compound, symmetry, system, functional, remark, result, experiment
Sc5InN6, P-3m1, "neutral vacant scandium site (Va_Sc) (site 3 of 3), supercell size: 48 atoms, reference: pure elements", PET-OMat-S (machine-learned potential), -, E_form 9.11 eV, -
IrO2 (001) surface, P42/mnm, 4.7 Å slab, GGA-PBE, -, density of electronic states g(E) within roughly 0.2 eV on either side of the Fermi level 1.058 states/eV per atom, -
Ag4In3Sn, Pmm2, -, PET-OMat-S (machine-learned potential), -, average volume per atom 22.0 Å^3/atom, -
NbCd3, Pm-3m, -, PET-OMat-S (machine-learned potential), -, average volume per atom 20.1 Å^3/atom, volume 18.72 Å³/atom (diffraction)
LiZnP, F-43m, -, GGA-PBE, -, average volume per atom 15.8 Å^3/atom, volume 16.08 Å³/atom (diffraction)
Pt8GeSi3, C2/m, -, WC, -, density of electronic states g(E) within roughly 0.4 eV on either side of the Fermi level 0.273 states/eV per atom, -
NaLiHg, P-6m2, "In substituting for Li, 1 in 12", PBE+D3(BJ), doubtful: it includes the strain energy of another functional's geometry, ΔE_sub -0.16 eV, -
W3MoS7Te, Cm, "sheet, 1 layer", DFT-LDA, doubtful, ionisation energy 5.46 eV, -
Ti3SnS8, -, "substitutional scandium on the titanium site (Sc_Ti) in a sheet, 1/9 substitution", r²SCAN, -, lattice parameter a 7.030 Å; geometric thickness (center to center of the outermost atoms) 2.929 Å; average nearest-neighbor distance at the 6-coordinate dopant site 2.563 Å; per-atom area change ΔA/A_0 0.254 %, -
Ga3PAsSb (100) surface, Imm2, 8.1 Å slab, GGA-PBE, -, ionisation energy 4.70 eV, -
3R-MoSe2, -, -, DFT-LDA, -, average volume per atom 19.6 Å^3/atom, -
GeSb2Te4 (10-11) surface, R-3m, 3.7 Å slab, PET-OMat-S (machine-learned potential), -, surface energy γ 0.28 J m-2, -
AlScGaN3 (110) surface, I4mm, 8.6 Å slab, TPSS, -, electron affinity χ 2.37 eV, -
Pb6S5Se (100) surface, C2/m, 6.4 Å slab, MACE-MPA-0 (machine-learned potential), -, surface energy γ 0.48 J m-2, -
zinc-blende CdTe, F-43m, "In substituting for Cd, 1 in 16", GGA-PBEsol, doubtful, cell spin magnetic moment 0.496 μB; maximum local spin moment 0.103 μB, -
AlBN2, P-4m2, -, GGA-PBE, doubtful: it includes the strain energy of another functional's geometry, BN–AlN mixing energy (F-43m endmembers as reference) 336.2 meV per atom, -